With DD-r²SCAN, we obtain for aluminum incorporated on the silicon sublattice (Al$_{\mathrm{Si}}$) in hafnium silicate (HfSiO$_4$) (space group I4$_1$/amd) (net spin 1 μB at charge 0 and 0 μB at charge -1) (remark: the same atoms are lower as another defect; the carrier changes its orbital on the way; such barriers missed their lab check, and real ones can be far lower) a Marcus activation energy for hole capture by the defect in charge state -1 of 0.00 eV.

With B2GP-PLYP-D3(BJ)//ωB97X-D3(BJ), we obtain for the vapor-phase elimination of atomic Cl from CClBrI$_2$ to give CBrI$_2$ (remark: not checked against measurements) a bond cleavage energy at 0 K of 2.80 eV.

With LC-ωPBE-D3(BJ)/SMD//B3LYP-D4, we obtain for HF-mediated Si–O bond scission in the SiO$_2$ model cluster Si(OSiH$_3$)(OH)$_2$-OSiH$_3$ in water (2 further explicit waters, etchant at 1 mol/L, associative path) (remark: this method missed its lab check; the change with temperature is unreliable) a log10(k$_{Eyring}$/s⁻¹) per bond at 80 °C with 1 mol/L etchant of 0.7.

With HSE06 (partly with r²SCAN force constants) + T-matrix and Boltzmann transport, we obtain for niobium incorporated on the hafnium sublattice (Nb$_{\mathrm{Hf}}$) in baddeleyite-type hafnium oxide (charge +1, no free-carrier scattering, 1e20 defects/cm³, averaged over directions) (remark: the same calculation in r2SCAN missed its lab check on dopants that give free carriers; the defect's scattering is probably a little low; the host's anharmonic force constants fit less well than usual) a loss of lattice thermal conductivity (LTC) at 300 K of 4.7 % and an additional thermal resistivity at 300 K of 3.8 m K/kW.

With HSE06 on r²SCAN+rVV10 geometries, we obtain for ZnO, layered hexagonal, buckling suppressed by constraint, Mg dopant on 33.3% of cation sites (clamped to the wurtzite phase's (0001) plane at +3% biaxial strain, one quasi-random Zn32Mg16O48 cell) (remark: not checked against measurements) a valence band maximum relative to that of the wurtzite film, aligned at the anions of 0.22 eV and an anion-aligned CBM shift from the wurtzite film of 0.44 eV.

With r²SCAN+rVV10, we obtain for the etch step HF(g) → F (on 2 Cu) + H (on 3 Cu) (HF breaking its H-F bond) on Cu(110) at zero adsorbate coverage (1.08 nm² cell) (remark: not checked against measurements) an energy of adsorption before the reaction step (negative if bound) of -0.35 eV and a reaction energy relative to the separated reactants of -1.02 eV.

Calculations on a germanium-vacancy complex (V$_{\mathrm{C}}$–Ge$_{\mathrm{C}}$) in cubic diamond (carbon) (in its lowest form at each charge) with HSE06 hybrid DFT yield a relaxation volume in charge state 0 of 5.2 Å3, a formation energy sensitivity to equibiaxial tensile strain in the (001) plane for the defect with charge 0, ∂E$_{form}$/∂ε of -270 meV/%, a minimum ∂E$_{form}$/∂ε over orientations, uniaxial tension along [110] with lateral relaxation, charge state 0 of -279 meV/% and a strain sensitivity of the defect formation energy under [110] uniaxial tensile stress, signed maximum over orientations (q = 0) of 12 meV/%.

Calculations on the platinum self-interstitial (Pt$_{\mathrm{i}}$) in Pt-Al compound Pt$_2$Al$_3$ (space group P$\bar{3}$m1) with RPBE (remark: the same calculation in r2SCAN missed its lab check on diffusion in compounds) yield a basal-plane migration energy of 1.97 eV and a sum of defect formation energy and basal-plane migration barrier, stoichiometric crystal at 300 °C of 3.34 eV.

With PBEsol ΔSCF on r²SCAN+rVV10 geometries, we obtain for an N atom (in C10H24MoN3; bonded to 2 C and Mo; accepting an H bond from O) of the adsorbed product of the step O-H* + Mo(NtBu)2(NMe2)2 → O-Mo(NtBu)2(NMe2)* + HNMe2 on hydroxylated α-Al$_2$O$_3$(0001) (15.3 bridging OH/nm²) (coverage 0.73 per nm²) (remark: not checked against measurements; the product may have lower forms) a core-level N 1s binding-energy shift (relative to N bonded to 2 C and Mo in gaseous Mo(NtBu)2(NMe2)2) of -0.27 eV.

With HSE06 (partly with r²SCAN force constants) + T-matrix and Boltzmann transport, we obtain for a silicon interstitial (Si$_{\mathrm{i}}$) in zinc-blende indium arsenide (charge +2, no free-carrier scattering, 1e20 defects/cm³) (remark: the same calculation in r2SCAN missed its lab check on dopants that give free carriers; the defect's scattering is probably a little low) a lattice thermal conductivity (LTC) at T = 200 K of 25.8 W/m-K, a lattice thermal conductivity (LTC) at T = 400 K of 13.5 W/m-K and a lattice thermal conductivity (LTC) at T = 600 K of 8.96 W/m-K.

Calculations on an O atom (bonded to 1 Ga and 3 Zn; 3.84 Å from the defect) at an O vacancy (charge 0; the missing O was bonded to 1 Ga and 3 Zn; nearest metals Ga at 1.6 Å, Zn at 1.8 Å, Zn at 2.5 Å, Zn at 2.7 Å and Ga at 3.6 Å) in a-GaZnO (Ga:Zn = 1:1) with r2SCAN meta-GGA (remark: such values missed their lab check; a learned potential made the glass) yield a nuclear quadrupole coupling constant C_Q of ¹⁷O of 4.16 MHz and a quadrupolar asymmetry parameter η$_Q$ of 0.70.

With HSE06+rVV10 on r²SCAN+rVV10 geometries, we obtain for single Pd atom on freestanding pristine monolayer MoTe$_2$ in the 1H phase (remark: the same calculation in r2SCAN+rVV10 missed its lab check) an E$_{sheet}$ + E$_{free}$ atom − E$_{sheet}$+atom at the most stable site of 2.51 eV and a transition-state energy relative to the isolated atom, for passage through the sheet of -1.46 eV.

With B2GP-PLYP-D3(BJ)//ωB97X-D3(BJ), we obtain for the gas-phase dissociative electron attachment e⁻ + LaCl2(OMe) → LaCl(OMe) + Cl⁻ (remark: not checked against measurements) a minimum energy thermochemically required for the reaction at 0 K of 1.75 eV.

With B2GP-PLYP-D3(BJ)//ωB97X-D3(BJ), we obtain for the gas-phase dissociative electron attachment e⁻ + Sb(SiH3) → Sb + SiH3⁻ (remark: not checked against measurements) a minimum energy thermochemically required for the reaction at 0 K of 0.94 eV.

Calculations on an N atom (in C6H18N3Si; bonded to 2 C and Si; accepting an H bond from O) of the adsorbed product of the step O-H* + SiH(NMe2)3 → O-Si(NMe2)3* + H2 on (101) surface of α-cristobalite SiO$_2$ with a single-silanol density of 4.9 nm⁻² (coverage 0.61 per nm²) with HSE06 ΔSCF on r²SCAN+rVV10 geometries (remark: not checked against measurements; the product may have lower forms) yield a ΔBE(N 1s) vs. N bonded to 2 C and Si in SiH(NMe2)3(g) of 0.59 eV.

With rev-vdW-DF2, we obtain for tantalum (Ta) (space group Im$\bar{3}$m) a volume per atom of 18.0 Å3/atom. In experiments on it, the volume is 18.01 Å³/atom (diffraction).